DFT results

Task: estimate the GGA-PBE result for Y2CoZn (Pmn21).
Answer: formation energy -0.3 eV/atom

Q: What does r²SCAN give for Mo3GeSi5 (I4mm, no. 107)?
A: The volume is 14 Å³/atom.

Task: estimate the r²SCAN result for ScVRu2 (Fm-3m, no. 225).
Answer: shear modulus 95 GPa and Young's modulus 247 GPa

Task: estimate the GGA-PBE result for Na3Li2Mn6P6 (Cmm2, no. 35).
Answer: formation energy -0.5 eV/atom

Q: What does r2SCAN+rVV10 give for CaCO3·6H2O (C2/c)?
A: The volume is 8 Å³/atom.
In the lab, it shows a volume of 8.24 Å³/atom (243 K, diffraction).

Task: estimate the r²SCAN result for zinc-blende AlP (F-43m).
Answer: electronic permittivity by r2SCAN 7.33
As measured, AlP (F-43m) has an electronic permittivity of 7.54.

Q: What does GGA-PBE give for EuRh2B2 (I4/mmm)?
A: The largest atomic moment is 6.70 μB, the magnetisation is 1.05 T, the size of the spin polarisation at Fermi level is 48 % and the lead of parallel spins over the best other order is 2 meV per magnetic atom.

Task: estimate the r²SCAN result for Sr7Fe2Se10 (C2/m, no. 12).
Answer: formation energy -1.8 eV/atom

Q: What does GGA-PBE give for CsK4FeO4 (I-4, no. 82)?
A: The density is 2.32 g/cm³, the energy above competing phases is 76 meV/atom, the cohesive energy is 3.36 eV/atom and the states at Fermi level is 0.08 per eV per atom.

Q: What does r²SCAN give for Lu2O2Se (I4/mmm, no. 139)?
A: The density is 9.24 g/cm³, the energy above competing phases is 66 meV/atom and the cohesive energy is 6.66 eV/atom.

Task: estimate the HSEsol result for BaLaGaO4 (Pnma).
Answer: calculated least direct gap 5.63 eV, density 6.45 g/cm³ and energy above competing phases 29 meV/atom

Task: estimate the r²SCAN result for Co3VSe4 (R3m).
Answer: largest atomic moment 1.80 μB, magnetisation 0.00 T and lead of parallel spins over the best other order -16.8 meV per magnetic atom